According to r2SCAN, CdSn3Se4 (#166) (ordered, space group R3m, 12% unlike pairs) has an atomic volume of 26 Å3/atom. According to SevenNet-l3i5 (machine-learned potential), Sr2HfPt4Ga3 (P-4m2) has an atomic volume of 21 Å3/atom. According to PET-OMat-S (machine-learned potential), CaAgAuSiTe3Se (#1) has an atomic volume of 31 Å3/atom. According to r2SCAN, argyrodite Li6PO5Cl has an atomic volume of 11 Å3/atom. According to r2SCAN, Ti5TaSb2 (#115) has an atomic volume of 18 Å3/atom. According to r2SCAN, Gd4PtHg2Ga (#47) (-0.75% [010] uniaxial strain) has an atomic volume of 24 Å3/atom. According to GFN1-xTB (tight binding), ordered Sn0.5Ge0.125Si0.375 (#38) has an atomic volume of 27 Å3/atom. At the PBEsol level, Lu2SiSe (R-3m) shows an atomic volume of 22 Å3/atom. According to PBEsol, Li2PdIn (F-43m) has an atomic volume of 16 Å3/atom. At the HSE12s level, M'-gadolinium tantalate shows an atomic volume of 13 Å3/atom. Measurements on it find a volume of 12.61 Å³/atom (diffraction). According to r2SCAN, Ir3Al3Si (R-3m) has an atomic volume of 15 Å3/atom. At the PBEsol level, Nb7C2N5 (#71) (ordered, space group Immm, 29% unlike pairs) shows an atomic volume of 11 Å3/atom. According to r2SCAN, Ag4Co3IrTe8 (#166) (-3% (0001) biaxial strain) has an atomic volume of 25 Å3/atom. At the PBEsol level, MoNi3Cu4 (#115) shows an atomic volume of 11 Å3/atom. At the PET-OMat-S (machine-learned potential) level, Ti3NbAl2 (P4/mmm) shows an atomic volume of 17 Å3/atom. At the PET-OMat-S (machine-learned potential) level, Cu2Ni (#164) shows an atomic volume of 11 Å3/atom.